Computed values

As1 Ba4 Br2 Sb1 (I-4m2, No. 119), lattice parameters set to Sr4SbAsBr2 values by HSE06 hybrid DFT => calculated band gap 0.6 eV
In1 O3 Sc1 (R3m, No. 160) by SevenNet-l3i5+D3(BJ) (machine-learned potential) => bulk modulus K 151 GPa
SrO6Br2 (C2/c), on the lattice of BaO6Br2 by AM05 (remark: doubtful) => hole effective mass mh* harmonically averaged over directions 3.711 m₀
NiVO4 (P2/c), -2.25% uniaxial strain along [010] by PBEsol+DMFT => largest paramagnetic-state d-shell local moment at long times 0.837 μ_B, max. instantaneous d moment 1.397 μ_B, QP mass enhancement 3.202
Mn9 Sc2 Si7 Tb3 (Pm, No. 6) by DFT (PBE) => formation energy per atom -0.4 eV/atom
Mg2 Nb1 O3 (P-3m1, No. 164) by DFT-LDA => density of states N(E) averaged over approximately EF ± 0.2 eV 0.165 states/eV per atom
Ga1 In3 O8 Sr2 (R-3m, No. 166) by DFT (PBEsol) (remark: doubtful) => hole effective mass mh* harmonically averaged over directions 1.933 m₀
K2 N2 Ti1 (P-3m1, No. 164) by rev-vdW-DF2 => density of states N(E) averaged over approximately EF ± 0.2 eV 0.457 states/eV per atom
Fe1 In1 Y1 (C2/m, No. 12), at a pressure of 2 GPa by DFT (PBEsol) => longest In bond length in the first coordination shell 2.693 Å, relative change in volume ΔV/V0 -2.246 %
Sn1 Te1 (Pm-3m, No. 221), at a pressure of 4 GPa by DFT (PBEsol) => atomic volume 26 Å3/atom; vs expt.: Sn1 Te1 (Fm-3m) at ambient pressure: volume 31.45 Å³/atom (diffraction)
Bi1 Na1 O6 Pb1 Ti1 (F-43m, No. 216) by DFT (PBEsol) => atomic volume 13 Å3/atom
As1 In3 Te4 Zn1 (P1, No. 1), P1-type order, 50% pairs of dissimilar atoms by HSE06 hybrid DFT => atomic volume 33 Å3/atom
MgHg2Zn3Te6 (P3m1), -3.6% biaxial strain in the (10-10) plane, other dimensions held by HSEsol => calculated min. direct gap 1.228 eV
Al1 Zn2 (Immm, No. 71) by PET-MAD-S 1.6 (machine-learned potential) => atomic volume 15 Å3/atom
Mn3Co4Pd (P-4m2) by DFT (PBEsol) (remark: doubtful: two programs disagree under PBEsol) => atomic volume 11 Å3/atom
Ge1 Ir2 Si1 Zr1 (I4mm, No. 107), uniaxially strained by -3% along [001] by PET-MAD-S 1.6 (machine-learned potential) => strain energy Es 14.43 meV atom⁻¹, σ (uniaxial, tension positive) -9.191 GPa
SrSbO3 (C2/m), on the lattice of SrBiO3 by DFT (PBEsol) => median of the optical transition energies 4.680 eV
Al1 C1 Fe2 Ni1 (P4/mmm, No. 123) by r2SCAN meta-GGA (remark: doubtful) => bulk modulus K 182 GPa
Mo1 S4 Sn1 (Pmmn, No. 59) by DFT (PBEsol) (remark: doubtful: it includes the strain energy of another functional's geometry) => formation energy per atom -0.4 eV/atom
Ba2AgPd3Zn4 (C222) by r2SCAN meta-GGA => a 6.465 Å, unit-cell edge length b 10.22 Å, lattice parameter c 6.503 Å, crystal density 7.447 g/cm3, average nearest-neighbor distance ⟨dNN⟩ 2.734 Å
Al5N3As2 (I4/mmm) by MS-B86bl => density of states N(E) averaged over approximately EF ± 0.2 eV 0.132 states/eV per atom
Hf1 Mo4 O16 Zr1 (C2/m, No. 12), uniaxially strained by +3% along [100], zero transverse strain by DFT (PBEsol) => calculated band gap 2.9 eV
Co8Pd3 (C2/m) by DFT (PBEsol) => mean Pd-site bond distance (CN = 12) 2.552 Å
Al4SnGeTe2 (I-4), -2.4% uniaxial strain along [110] by DFT (PBEsol) => atomic volume 28 Å3/atom
Bi3 La4 Te1 (Fmmm, No. 69) by HSE06 hybrid DFT => density of states N(E) averaged over approximately EF ± 0.4 eV 0.273 states/eV per atom
Mn6AlGe (P-6m2) by DFT (PBEsol) (remark: not the ground state; without LO-TO splitting) => top zone-centre optical mode 393 cm-1
LiZrNiIn (P-43m) by HSE06 hybrid DFT => calculated band gap 0.0 eV
Fe6 Ga1 Si1 (P-6m2, No. 187) by DFT (PBEsol) => a 5.027 Å, lattice parameter c 4.091 Å, crystal density 8.031 g/cm3, average nearest-neighbor distance ⟨dNN⟩ 2.469 Å
Br1 Po1 Sb1 (P3m1, No. 156) by CAM-B3LYP => calculated min. direct gap 2.708 eV
Al2 N7 Sc3 Y2 (R3m, No. 160) by DFT (PBEsol) => atomic volume 11 Å3/atom
Ca1 Ge2 Rh3 (P6/mmm, No. 191) by HISS => lowest optical phonon frequency at Γ (imaginary shown as negative) 67.23 cm-1
ZrGeO4 (I41/amd) by r2SCAN meta-GGA => modulus of rigidity (Hill average) 89.30 GPa, Hill Young's modulus EH 235.0 GPa, elastic stiffness coefficient c11 371.1 GPa, elastic stiffness coefficient c12 81.90 GPa, elastic stiffness coefficient c13 147.2 GPa